Simulation summary

intermetallic MnFeNi₂ (space group Pmmm, orthorhombic), biaxial ε∥ = -1.2%, (001) plane / DFT (PBEsol) / density of states within about 0.4 eV of the Fermi energy: 0.967 states/eV per atom / maximum atom-resolved spin moment: 2.676 Bohr magnetons / energy difference ΔE with respect to the unstrained lattice: 4.320 meV/atom / avg. in-plane stress (+ = tension): -5.415 GPa
Zn₄Te₃Se (space group P-43m, cubic) / revTPSS / ΔHf: -0.41 eV per atom
α-quartz silica / DFT (PBEsol) / volume per atom: 12.9 Å^3/atom; vs expt.: volume = 12.58 Å³/atom (diffraction)
molybdenum vanadium telluride MoVTe₄ (space group P-6m2, hexagonal) / DFT-LDA / magnetic moment per atom: 0.12 μB per atom
AlBNSb (space group P-6m2, hexagonal) / PBE+D3(BJ) / density ρ: 4.490 g/cm³ / average nearest-neighbor distance ⟨dNN⟩: 2.002 Å / unit-cell parameter a: 3.467 Å / unit-cell parameter c: 6.167 Å / ⟨d⟩ from the Sb site to its 3 NNs: 2.002 Å
zirconium titanium silicide ZrTiSi₂ (space group Pmm2, orthorhombic), at 10 GPa / r2SCAN meta-GGA / density of states within about 0.2 eV of the Fermi energy: 0.452 states/eV per atom
cadmium zinc telluride CdZnTe₂ (space group P3m1, trigonal), biaxial ε∥ = +1%, (0001) plane / BLYP / lowest optical-branch frequency at the BZ center (negative for an imaginary mode): 38.06 cm-1
lithium vanadium fluoride LiVF₄ (space group I4₁md, tetragonal), under biaxial strain of +3.6% in the (100) plane, other dimensions fixed / DFT (PBEsol) / average nearest-neighbor distance ⟨dNN⟩: 1.933 Å / minimum distance from F to its nearest neighbors: 1.891 Å / longest F–neighbour distance in the first coordination sphere: 2.420 Å